When villiaumite (sodium fluoride) is calculated with PBEsol, the static εr is 5.2. In experiments on it, the static permittivity is 5.05 (tabulated).
We ran PBEsol on CoAg (space group Cmmm) (constrained to the CoCu lattice) and found that its mean nearest-neighbour (NN) spacing is 2.397 angstrom and its average Ag-site bond length (12 nearest neighbors) is 2.503 angstrom.
We ran MACE-MPA-0 (machine-learned potential) on Bi2RuAlO6 (space group R-3) (remark: without LO-TO splitting) and found that its maximum zone-center phonon frequency (no LO-TO splitting) is 578 cm-1.
We ran rev-vdW-DF2 on Mo4S5SeTe2 (space group Cm) and found that its cell volume per atom is 20.2 A^3/atom.
When HfZrGe2O8 (space group I-4) is calculated with revTPSS, the electron band mass is 0.76 m0.
We ran PBE on Li6ZnO4 (space group P42/nmc) (+1.5% biaxial strain in the (001) plane) and found that its cell volume per atom is 9.4 A^3/atom.
We ran PBE+U on GdTiFe11 (space group Imm2) and found that its theoretical gap between occupied and unoccupied bands at the sampled k-points (may overestimate the band gap, reported as 0 below 0.1 eV) is 0.00 eV.
When Pb2SnTiO6 (space group P4mm) is calculated with PBE (remark: without LO-TO splitting), the maximum zone-center phonon frequency (no LO-TO splitting) is 723 cm-1.
When HfTiO4 (hafnium titanate) (space group I-4m2) (uniaxially strained by +3% along [001]) is calculated with HSE06, the theoretical Eg (direct) is 4.050 eV.
We ran HSE06 on Ge5SSe2Te2 (space group P1) (ordering with Cm symmetry, 40% of pairs unlike) (remark: doubtful: it includes the strain energy of another functional's geometry) and found that its energy relative to the Cm ordering with 0% unlike pairs is -7.566 meV/atom.
We ran PET-OMAD-S (machine-learned potential) on Cs2GeSnCl6 (space group P4/mmm) (remark: without LO-TO splitting) and found that its maximum zone-center phonon frequency (no LO-TO splitting) is 234 cm-1.
When Cd7HgS8 (space group Cm) is calculated with SevenNet-0 (machine-learned potential), the K0 is 51 GPa.